Crystal, Space group, Functional, Volume [Å³ per atom], expt.
Bi3YLa2, I4/mmm, r2SCAN+rVV10, 35, -
MnPb5Sb2O11, Cmcm, r2SCAN+U, 15, volume 14.98 Å³/atom (diffraction)
La2ZrN2Te2, I4/mmm, r2SCAN meta-GGA, 23, -
SnAuTlS3, P2_1/m, r2SCAN+rVV10, 25, -
Nb3Mn8In, Cm, r2SCAN meta-GGA, 15, -
LaPtAu, C2/m, r2SCAN meta-GGA, 23, -
ZrNp2Cs3Se6, C2/m, r2SCAN+rVV10, 32, -
Cs4OI2, I4/mmm, r2SCAN+rVV10, 45, -
GdAsTe, Pnma, r2SCAN+rVV10, 26, "volume 25.32 Å³/atom (153 K, diffraction)"
ThCuSi, P-6m2, r2SCAN meta-GGA, 20, -
Ag2Ba5, C2/c, r2SCAN meta-GGA, 48, -
C11H17N5S2, P-1, r2SCAN+rVV10, 9, -
TlK2RbF6, P2_1/c, r2SCAN meta-GGA, 19, -
Pt12Pd3Mo, P4/mmm, r2SCAN meta-GGA, 15, -
LiAl2(OH)6Br, P63/mcm, r2SCAN+rVV10, 10, -
Mg3Y2, P4/mmm, r2SCAN meta-GGA, 27, -
Zr2Cr4Zn3C3, C2/c, r2SCAN meta-GGA, 13, -
HgK3Cs3F8, R-3m, r2SCAN meta-GGA, 23, -
Rh5TaTi6, Immm, r2SCAN meta-GGA, 15, -
Y3SmLi4Te8, R-3m, r2SCAN+rVV10, 29, -
La4As2N2Se, C2/m, r2SCAN+rVV10, 27, -
BaSrCa6, P-6m2, r2SCAN meta-GGA, 48, -
Pt3CuO6, Cmmm, r2SCAN+U, 11, -
Ir3Ru, Pm-3m, r2SCAN meta-GGA, 14, -